{"compound": "ordered Sn0.25Si0.25Ge0.5", "space_group": "#156", "method": "PET-OMat-S (machine-learned potential)", "average volume per atom [Å³/atom]": 25.8}
{"compound": "SrGa2Se4", "space_group": "#66", "system": "biaxially strained by -1.2% in the (010) plane", "method": "MACE-MPA-0 (machine-learned potential)", "average volume per atom [Å³/atom]": 27.4}
{"compound": "ordered PbS0.5Se0.5", "space_group": "#25", "method": "revPBE", "average volume per atom [Å³/atom]": 30.1}
{"compound": "Cd2ZnSe3", "space_group": "I-4m2", "system": "-1% biaxial strain in the (001) plane", "method": "PBE", "average volume per atom [Å³/atom]": 27.4}
{"compound": "ordered W0.125Mo0.875N", "space_group": "#187", "system": "+1% uniaxial strain parallel to [0001]", "method": "PET-OMat-S (machine-learned potential)", "average volume per atom [Å³/atom]": 10.2}
{"compound": "VMoN2", "space_group": "#164", "method": "LDA", "average volume per atom [Å³/atom]": 9.0}
{"compound": "Sn2PbSi", "space_group": "#115", "method": "PET-MAD-S 1.6 (machine-learned potential)", "average volume per atom [Å³/atom]": 32.6}
{"compound": "h-BN", "space_group": "P63/mmc", "system": "-1.5% uniaxial strain along [0001]", "measured": "unstrained BN (P63/mmc): volume 9.04 Å³/atom (diffraction)", "method": "rev-vdW-DF2", "average volume per atom [Å³/atom]": 8.8}
{"compound": "L10 CoPt", "measured": "volume 13.34 Å³/atom (diffraction)", "method": "MACE-MPA-0 (machine-learned potential)", "average volume per atom [Å³/atom]": 13.5}
{"compound": "VSiC2", "space_group": "R3m", "method": "PBE", "average volume per atom [Å³/atom]": 11.1}
{"compound": "RbKLa2Te4", "space_group": "C2/m", "method": "PBE", "average volume per atom [Å³/atom]": 40.8}
{"compound": "CaPbHfTiO6", "space_group": "#6", "system": "at 12 GPa", "method": "r²SCAN", "remark": "doubtful: the cells may differ in a second way, such as a distortion that only some of them made, so their differences needn't come from the stated change", "average volume per atom [Å³/atom]": 12.1}
{"compound": "WCo3PtNi3", "space_group": "P-4m2", "system": "-1% uniaxial strain along [110]", "method": "CHGNet 0.3.0 (machine-learned potential)", "average volume per atom [Å³/atom]": 11.9}
{"compound": "ordered AlP0.5As0.5", "space_group": "#25", "method": "PBEsol", "average volume per atom [Å³/atom]": 21.7}
{"compound": "L11 NiCu", "method": "SevenNet-0 (machine-learned potential)", "average volume per atom [Å³/atom]": 11.2}
{"compound": "TiGe2O6", "space_group": "#5", "system": "biaxially strained by -1% in the (010) plane", "method": "rigid-ion Morse (force field)", "average volume per atom [Å³/atom]": 17.2}